{"compound": "LaYCu2Sb4", "space_group": "P4mm", "system": "(110)-plane biaxial strain: -2.4%", "method": "DFT-PBEsol", "remark": "doubtful", "strain energy E_s [meV/atom]": 13.52}
{"compound": "Al3PAs2", "space_group": "C2221", "method": "GFN1-xTB (tight binding)", "V/N [Å³ per atom]": 21.5}
{"compound": "Ni7Ge2Si2", "space_group": "P3m1", "method": "DFT-PBEsol", "lattice constant a [angstrom]": 3.885, "c [angstrom]": 9.789, "density [g cm⁻³]": 7.947, "average distance from each atom to its closest neighbor [angstrom]": 2.307, "d_min(Ge–first shell) [angstrom]": 2.243, "distance from Ge to its farthest first-shell neighbor [angstrom]": 2.668}
{"compound": "CuPt-ordered Ga0.5Al0.5As", "space_group": "R3m", "system": "+1.2% [0001] uniaxial strain", "method": "TPSS", "theoretical minimum direct band gap [eV]": 0.948}
{"compound": "Ag2Cu2OS", "space_group": "Cmm2", "system": "-1% [100] uniaxial strain", "method": "SevenNet-l3i5 (machine-learned potential)", "remark": "doubtful: it relaxed to a cell whose proportions differ from the given one's by over 8%", "V/N [Å³ per atom]": 18.3}
{"compound": "HfTiNi2Sn2", "space_group": "Pmn2_1", "system": "(100)-plane biaxial strain: +1.5%", "method": "HSE03", "theoretical bandgap energy [eV]": 0.34}
{"compound": "GeSiN2O", "space_group": "Cm", "system": "+1% uniaxial strain along [100]", "method": "DFT-PBEsol", "V/N [Å³ per atom]": 13.0}
{"compound": "FeB-type hafnium monosilicide", "system": "(001)-plane biaxial strain: +1%", "method": "DFT-PBEsol", "mean density of states in a window of roughly ±0.2 eV centred on E_F [states/eV per atom]": 0.222, "strain energy E_s [meV/atom]": 3.228, "mean in-plane stress (negative in compression) [GPa]": 3.209}
{"compound": "HfZrTiN3", "space_group": "P3m1", "system": "(0001)-plane biaxial strain: +0.8%", "method": "DFT-r2SCAN", "theoretical bandgap energy [eV]": 0.00}
{"compound": "Ni9Al3C", "space_group": "P4/mmm", "method": "DFT-PBE", "maximum spin magnetic moment on a single atom [μB]": 0.000}
{"compound": "NiFBr", "space_group": "R3m", "method": "rev-vdW-DF2", "magnetic moment per atom [Bohr magnetons per atom]": 0.67}
{"compound": "ordered Ga0.5Al0.5Sb", "space_group": "P-4m2", "method": "DFT-PBE", "theoretical minimum direct band gap [eV]": 0.442}
{"compound": "trigonal Te", "space_group": "P3121", "system": "+3% biaxial strain in the (0001) plane", "experiment": "unstrained Te (crystalline tellurium, P3121): highest zone-centre phonon 142 cm⁻¹ (Raman scattering)", "method": "DFT (LDA)", "remark": "without LO-TO splitting", "highest Γ-point phonon frequency [1/cm]": 128}
{"compound": "TiSSe", "space_group": "P3m1", "method": "DFT (LDA)", "V/N [Å³ per atom]": 19.2}
{"compound": "SrCeO3", "space_group": "P3m1", "system": "-4.5% biaxial strain in the (0001) plane, other dimensions held", "method": "PBE+U", "strain energy E_s [meV/atom]": 67.25, "mean in-plane stress (negative in compression) [GPa]": -16.96}
{"compound": "ordered Al0.5Ga0.5N", "space_group": "P4/mmm", "method": "HSE03+SOC", "theoretical minimum direct band gap [eV]": 3.398}
{"compound": "LuPO4", "space_group": "P6222", "method": "DFT-PBE", "reciprocal of the direction-averaged inverse hole effective mass [m₀]": 4.444}
{"compound": "scandium(III) nitride (ScN)", "space_group": "P6_3/mmc", "system": "strained +3.38% in shear between [0001] and [1-100]", "experiment": "unstrained ScN (rock salt, Fm-3m): band gap 1.2 eV (ARPES)", "method": "DFT (LDA)", "theoretical bandgap energy [eV]": 0.21}
{"compound": "platinum monogermanide (PtGe)", "space_group": "F-43m", "experiment": "PtGe (Pnma): formation enthalpy -90.79 kJ/mol (direct synthesis calorimetry)", "method": "DFT-PBEsol", "formation enthalpy [eV per atom]": -0.12}
{"compound": "ZrNiGe2", "space_group": "Immm", "method": "WC", "theoretical bandgap energy [eV]": 0.00}
{"compound": "La3FeAl2O9", "space_group": "P4/mmm", "method": "LAK", "remark": "doubtful", "magnetic moment per atom [Bohr magnetons per atom]": 0.32}
{"compound": "rock-salt MnO", "space_group": "Fm-3m", "experiment": "ordered moment 4.58 μB (for Mn)", "method": "PBE+U", "remark": "not the ground state", "maximum spin magnetic moment on a single atom [μB]": 4.493}
{"compound": "cubic strontium titanium trioxide", "space_group": "Pm-3m", "system": "under 4.5 GPa", "experiment": "SrTiO3 (Pm-3m) at ambient pressure: density 5.13 g/cm³ (specific gravity); SrTiO3 (perovskite, Pm-3m) at ambient pressure: a = 3.905 Å (298 K, cubic or pseudocubic cell)", "method": "DFT-r2SCAN", "lattice constant a [angstrom]": 3.878, "density [g cm⁻³]": 5.226, "average distance from each atom to its closest neighbor [angstrom]": 2.099}
{"compound": "NbOTe", "space_group": "Cmmm", "system": "in the unit cell of NbOSe", "method": "DFT-PBEsol", "theoretical bandgap energy [eV]": 0.00}
{"compound": "IrNiGeSi", "space_group": "Pm", "system": "-2.25% biaxial strain in (001), no Poisson relaxation", "method": "SCAN", "theoretical bandgap energy [eV]": 0.00}
{"compound": "AuBi", "space_group": "P4/mmm", "method": "DFT-PBEsol", "mean density of states in a window of roughly ±0.4 eV centred on E_F [states/eV per atom]": 0.420, "Drude ħω_p (rms average over x, y and z) [eV]": 8.480, "ω_p (basal plane) [eV]": 8.494, "c-axis unscreened plasma energy [eV]": 8.453, "bulk resistivity × MFP, directional mean [10⁻¹⁶ Ω m²]": 8.799, "bulk resistivity × MFP, basal plane [10⁻¹⁶ Ω m²]": 8.717}
{"compound": "W2Mo2S7Te", "space_group": "P3m1", "system": "(0001)-plane biaxial strain: +2.25%", "method": "PBE+D3(BJ)", "theoretical bandgap energy [eV]": 0.00}
{"compound": "Ba3ZrTi2O9", "space_group": "Cmm2", "method": "DFT-r2SCAN", "lattice constant a [angstrom]": 5.719, "b-axis length [angstrom]": 17.16, "c [angstrom]": 4.172, "density [g cm⁻³]": 6.026, "average distance from each atom to its closest neighbor [angstrom]": 2.117, "d_min(Zr–first shell) [angstrom]": 2.070}
{"compound": "RuCoNi2", "space_group": "C2/m", "method": "SevenNet-l3i5 (machine-learned potential)", "shear modulus (VRH average) [GPa]": 93.47, "polycrystalline Young's modulus (Hill) [GPa]": 249.5, "Poisson's ratio (Hill)": 0.335, "aggregate compressional wave velocity V_P [km/s]": 6.159, "transverse sound velocity v_t of the polycrystalline aggregate [km/s]": 3.070, "Debye characteristic temperature from elastic data [K]": 452.9}
{"compound": "Cd2Zn2S3Se", "space_group": "P3m1", "system": "+0.5% biaxial strain in the (0001) plane", "method": "Stillinger-Weber (force field)", "strain energy E_s [meV/atom]": 0.504, "mean in-plane stress (negative in compression) [GPa]": 0.697}
{"compound": "Y2Ga2AlInN6", "space_group": "P1", "system": "+0.75% [001] uniaxial strain", "method": "HSE06@PBE", "theoretical minimum direct band gap [eV]": 3.560}
{"compound": "HfNbWC3", "space_group": "P3m1", "method": "MACE-MPA-0 (machine-learned potential)", "shear modulus (VRH average) [GPa]": 171.6, "polycrystalline Young's modulus (Hill) [GPa]": 439.4, "elastic stiffness c11 [GPa]": 547.5, "elastic stiffness c12 [GPa]": 200.8, "elastic stiffness c13 [GPa]": 246.2, "elastic stiffness c33 [GPa]": 521.6}